Simulation summary

CHGNet 0.3.0 (machine-learned potential) gives Co3NiSi8 (No. 65) (under biaxial strain of -0.8% in the (010) plane) a V/N of 12.9 Å^3/atom. PBEsol gives NiHfSi2 (No. 31) (under biaxial strain of +0.75% in the (001) plane) a V/N of 13.9 Å^3/atom. rev-vdW-DF2 predicts that ordered W0.5Mo0.5O3 (No. 26) (under biaxial strain of +1% in the (001) plane) has a V/N of 12.8 Å^3/atom. PBEsol predicts that Ni2FeMn (No. 123) (remark: not the ground state) has a V/N of 10.7 Å^3/atom. rigid-ion Morse (force field) gives TiSiO4 (titanium orthosilicate) (No. 216) (under biaxial strain of -1.5% in the (001) plane) a V/N of 19.8 Å^3/atom. rev-vdW-DF2 predicts that Hg2FI (No. 107) has a V/N of 30.3 Å^3/atom. PBE+U predicts that RbAgVF6 (Imma) has a V/N of 17.1 Å^3/atom. PBEsol gives Bi2Mg2Eu (No. 164) (under biaxial strain of +1.6% in the (0001) plane) a V/N of 30.6 Å^3/atom. In experiments on unstrained Bi2Mg2Eu (P-3m1), the volume is 30.90 Å³/atom (173 K, diffraction). RPBE predicts that Al2AsSb (P3m1) has a V/N of 27.4 Å^3/atom. r2SCAN gives FeSbO4 (ferric antimonate) (No. 22) (under biaxial strain of +2.4% in the (100) plane) a V/N of 12.8 Å^3/atom. r2SCAN predicts that Nb2RuCo3 (P63/mmc) has a V/N of 13.5 Å^3/atom. revPBE gives ordered YSc0.5Ga0.5N2 (No. 166) a V/N of 12.9 Å^3/atom.